Within DFT-HSE06, MgTe (space group P42/mnm) is found to have a theoretical smallest direct gap of 3.279 eV and a 50th-percentile optical transition energy of 6.048 eV. In the lab, MgTe (F-43m) shows a band gap of 3.5 eV (quoted in the Experimental column of Table 1).